At the PBEsol level, Cd3Be3Se2Te4 (Cm) shows a cell volume per atom of 26 A^3/atom. According to HSE06+D3, C6H14N2 (P2_1/c) has a cell volume per atom of 8 A^3/atom. As measured, it has a volume of 8.56 Å³/atom (170 K, diffraction).